| compound | space group | case | method | remark | volume [A^3/atom] | experiment |
|---|---|---|---|---|---|---|
| ordered BaHf₀.₅Zr₀.₅O₃ | No. 123 | under uniaxial strain of +4.5% in the [100] direction | PBE | - | 15 | - |
| ordered Hf₀.₂₅Ti₀.₇₅O₂ | No. 8 | under biaxial strain of -1% in the (100) plane | PET-OMAD-S (machine-learned potential) | doubtful | 12 | - |
| ordered Hg₀.₅Cd₀.₅S₀.₅Te₀.₅ | No. 160 | - | CHGNet 0.3.0 (machine-learned potential) | - | 31 | - |
| Mn₂La₂N₃Cl₃ | No. 187 | - | PET-OMat-S (machine-learned potential) | - | 20 | - |
| AgCuAl2 | R3m | +1% biaxial strain in the (11-20) plane | PET-MAD-S 1.6 (machine-learned potential) | - | 15 | - |
| cubic perovskite lead titanium oxide | - | - | PBEsol | - | 12 | PbTiO3 (P4mm): volume 12.68 Å³/atom (298 K, diffraction) |
| cubic caesium antimonide | - | under biaxial strain of +0.8% in the (110) plane | PBE+D3(BJ) | - | 49 | - |
| ordered Mo₀.₅W₀.₅O₃ | No. 99 | under biaxial strain of -2.4% in the (001) plane | LDA | - | 13 | - |